Simulation summary

With optB88-vdW, we obtain for BaNi2As2 (C2/m) a density of states within about 0.2 eV of the Fermi level of 0.706 states/eV per atom. With HSE06, we obtain for a two-dimensional (2D) nanosheet of BN (No. 187) (layer count 1) (remark: doubtful: differences from other cells or methods may come from unequal k-meshes, smearings or other settings) a calculated band gap of 5.63 eV. As measured, BN (P-6m2) has an optical gap of 5.83 eV (film, 1 layer, UV-vis absorption). With r2SCAN+SOC, we obtain for the neutral V(Ru) defect in CsCl-type RuAl (in the aluminum-rich limit, using a cell of 32 atoms) a formation energy of 0.27 eV. Calculations on the Sb(S) defect in HfSSe (No. 164) (site fraction 1/8) with r2SCAN+D3(BJ) yield a lattice constant a of 3.685 Å, a lattice constant c of 12.31 Å, a mean distance from the doped site to its 3 nearest neighbours of 2.891 Å and a change in volume per atom of 2.037 %. Calculations on the neutral Al(Ga) defect in ordered Ga0.5Al0.5Sb0.5As0.5 (No. 160) (28-atom supercell, referenced to the pure elements) with LDA (remark: doubtful: it includes the strain energy of another functional's geometry) yield a formation energy of -0.08 eV. With r²SCAN, we obtain for Cr substituting for Ir in IrO2 (Pa-3) (1 in 8) (remark: doubtful) a largest spin moment on one atom of 2.188 μB. Calculations on HfTi4N5 (R-3m) with WC yield a formation energy of -2.18 eV per atom. Calculations on a (0001)-oriented surface of low quartz (SiO2) (slab thickness = 7.3 Å) with PBEsol yield an ionization energy of 8.50 eV. In experiments on SiO2 (amorphous), the ionisation energy is 9.4 eV. Calculations on the neutral Zr(i) defect in ordered CaHf0.5Zr0.5S3 (No. 146) (30 atoms per supercell) with PBE yield a calculated widest gap near the Fermi level of 0.939 eV and a calculated gap between filled and empty levels of 0.062 eV. With PBE, we obtain for ordered Sn0.5Ge4Si1.5Pb (No. 8) an energy of mixing from Sn3Ge8Si3 and Pb3Ge8Si3 in the Cm structure of 7.368 meV/atom. With RPBE+D3(BJ), we obtain for a sheet of Sb2SeTe2 (R3m) (1 layer) (remark: doubtful) an ionization energy of 4.84 eV. Calculations on Sb substituting for Si (site 1 of 2) in NaSi (C2/c) (1 in 16) with PBE (remark: doubtful: it includes the strain energy of another functional's geometry) yield a substitution energy of 0.28 eV. With PBEsol, we obtain for the (10-10) surface of CsCdBr3 (P63/mmc) (6.6 Å film) an electron affinity of 2.53 eV. With PET-OMat-S (machine-learned potential), we obtain for Zr3CN2 (No. 139) a lowest optical phonon at the zone centre (negative if imaginary) of 171.4 cm⁻¹. Calculations on the neutral V(Se) defect in ordered ZnS0.5Se0.5 (No. 160) (28 atoms per supercell) with PBE yield a calculated widest gap near the Fermi level of 2.087 eV and a calculated gap between filled and empty levels of 2.087 eV. Calculations on a (001)-oriented surface of GeSiN2O (No. 4) (slab thickness = 14.4 Å) with revPBE (remark: doubtful: it includes the strain energy of another functional's geometry) yield a surface energy of 1.38 J/m².